DFT results

PBE+D3(BJ) run on Mo2Se3Te in #156 finished: cell parameter a = 3.331 angstrom, unit-cell edge length c = 12.96 angstrom, volumetric mass density = 7.417 g cm⁻³, average nearest-neighbor distance ⟨dNN⟩ = 2.562 angstrom, shortest Se–neighbor distance in the first coordination shell = 2.528 angstrom, maximum first-shell bond length around selenium = 2.540 angstrom
PBEsol run on NaLiS2 in #194 finished: K0 = 33 GPa
PET-MAD-S 1.6+D3(BJ) (machine-learned potential) run on HfZrCl8 in #3 finished: formation energy per atom = -2.16 eV atom⁻¹
PBE run on B2 ScPt in Pm-3m finished: K0 = 138 GPa
PBE run on Mg2Zn in #155 finished: formation energy per atom = 0.00 eV atom⁻¹
r2SCAN+D3(BJ) run on TaWS4 in #187 finished: atomic volume = 18.7 Å³/atom
SevenNet-0 (machine-learned potential) run on Pb2SbVO6 in #25, -1% uniaxial deformation along [010] finished: E_strained − E_unstrained = 0.724 meV/atom, uniaxial stress σ (positive in tension) = -1.680 GPa
PBEsol run on Cu2SnS3 in Cc, -2.4% uniaxial strain along [010] finished: E_strained − E_unstrained = 2.947 meV/atom, uniaxial stress σ (positive in tension) = -1.920 GPa
PBEsol run on LaPdIn2 in #65 finished: formation energy per atom = -0.63 eV atom⁻¹
PBEsol run on KHgAs in #186, keeping the KSnAs lattice finished: average nearest-neighbor distance ⟨dNN⟩ = 2.806 angstrom, mean Hg-site bond distance (CN = 3) = 2.488 angstrom
PBE+D3(BJ) run on MoReS3Se in P3m1 finished: atomic volume = 17.9 Å³/atom
PBEsol run on cubic BaTiO3 in Pm-3m, +2.25% shear strain between [001] and [110] finished: average nearest-neighbor distance ⟨dNN⟩ = 2.153 angstrom, shortest O–neighbor distance in the first coordination shell = 1.992 angstrom, maximum first-shell bond length around oxygen = 1.992 angstrom
MACE-MPA-0 (machine-learned potential) run on La2Ag4CaCd in P4/mmm finished: frequency of the lowest Γ-point optical mode (negative values denote imaginary frequencies) = 16.81 1/cm
PBEsol run on InGa2Sb3 in #119 finished: volumetric mass density = 5.615 g cm⁻³, average nearest-neighbor distance ⟨dNN⟩ = 2.686 angstrom, cell parameter a = 4.421 angstrom, unit-cell edge length c = 18.75 angstrom, mean Sb-site bond distance (CN = 4) = 2.708 angstrom
PBEsol run on AlMo in Cmmm, on the lattice of TiMo (remark: without LO-TO splitting) finished: maximum zone-center phonon frequency (no LO-TO splitting) = 382 1/cm
PET-OMat-S+D3(BJ) (machine-learned potential) run on FeB2 in Pnma, +1% biaxial strain in the (010) plane finished: E_strained − E_unstrained = 2.974 meV/atom, mean in-plane stress (negative in compression) = 6.612 GPa
PBEsol run on anhydrite (CaSO4), ε_biax = -4.5% in the (010) plane, all other strains zero finished: E_strained − E_unstrained = 32.55 meV/atom, mean in-plane stress (negative in compression) = -9.748 GPa
PBEsol run on HfSi4C5 in #160 finished: atomic volume = 11.3 Å³/atom
PBEsol run on ZrN in #194, initial symmetry P-3m1 finished: average DOS within approximately ±0.2 eV of the Fermi level = 0.261 states/eV per atom, ΔE relative to the B1 phase = 48.33 meV/atom
PBEsol run on In4AlP5 in #160 finished: atomic volume = 24.7 Å³/atom
PBEsol+D3(BJ) run on 8H-ZnS in P63mc, +2% biaxial strain in the (0001) plane, other dimensions held finished: hole effective mass (harmonic mean over directions) = 0.367 m_0 [experimental value: unstrained ZnS (phase not stated): hole mass = 0.58 m_e (300 K, zincblende and wurtzite not distinguished)]
MACE-MPA-0 (machine-learned potential) run on TaFe3 in #225 finished: longitudinal acoustic velocity (polycrystalline average) = 5.177 km/s, speed of sound (shear waves, polycrystal) = 2.612 km/s, Debye temperature from elastic constants = 370.9 K
PBEsol run on MnFeAs in P4/nmm finished: atomic volume = 12.8 Å³/atom [experimental value: volume = 14.00 Å³/atom (diffraction)]
PBEsol run on L10 TiGa in P4/mmm, +1.2% biaxial strain in the (001) plane finished: frequency of the lowest Γ-point optical mode (negative values denote imaginary frequencies) = 201.6 1/cm
HSE06@PBE run on Ga2AlPAs2 in #5, under biaxial strain of +0.75% in the (001) plane finished: theoretical band-gap energy = 1.97 eV
PBEsol run on Ba2ZrPbO6 in #123 finished: average electron effective mass = 0.21 m_0
SevenNet-l3i5 (machine-learned potential) run on WNbMo2 in P2/m finished: frequency of the lowest Γ-point optical mode (negative values denote imaginary frequencies) = 110.9 1/cm
LDA run on fluorite-type NiSi2 finished: average DOS within approximately ±0.2 eV of the Fermi level = 0.291 states/eV per atom, Fermi velocity averaged over the Fermi surface = 6.804 10⁵ m/s
rev-vdW-DF2 run on Ga2B2N3As in Pmm2, at 6 GPa finished: maximum first-shell bond length around nitrogen = 1.788 angstrom, dilatation ΔV/V = -12.33 %
LDA run on YAl3O6 in #146, -3.6% uniaxial deformation along [0001] finished: atomic volume = 9.1 Å³/atom
PBE+D3(BJ) run on In2PAs in #160, under biaxial strain of -2.4% in the (0001) plane finished: E_strained − E_unstrained = 12.45 meV/atom, mean in-plane stress (negative in compression) = -3.147 GPa
Stillinger-Weber (force field) run on WSSe, two-dimensional (2D) nanosheet, biaxial strain ε∥ = +2.4% finished: frequency of the lowest Γ-point optical mode (negative values denote imaginary frequencies) = 200.7 1/cm